Q: What does GGA-PBEsol give for Sr3PtAlIn2Sn2 (Amm2)?
A: The volume is 25.8 Å³/atom.

Q: What does SevenNet-0 (machine-learned potential) give for orthorhombic Sc₂Si₃ (Fdd2)?
A: The volume is 16.8 Å³/atom.

Task: estimate the PBE0-1/3 result for orthorhombic Pt₄Se₃SO₁₆ (Imm2).
Answer: volume 11.7 Å³/atom

Q: What does SevenNet-l3i5 (machine-learned potential) give for tetragonal CrAl₄ (I4/m) (remark: doubtful: it relaxed to a cell whose proportions differ from the given one's by over 8%)?
A: The volume is 14.8 Å³/atom.

Task: estimate the GGA-PBEsol result for monoclinic Rb₂Li₂PbO₄ (C2/m).
Answer: volume 14.3 Å³/atom

Task: estimate the vdW-DF-C09 result for tetragonal Pb₂MoO₅ (I4mm).
Answer: volume 17.2 Å³/atom
In the lab, Pb2MoO5 (C2/m) shows a volume of 17.19 Å³/atom (293 K, diffraction).

Q: What does vdW-DF3-opt1 give for tetragonal V₂RhPd₂ (I4/mmm)?
A: The volume is 13.8 Å³/atom.

Task: estimate the GGA-PBEsol result for tetragonal Mg₃Ge₂ (P4₃2₁2).
Answer: volume 19.6 Å³/atom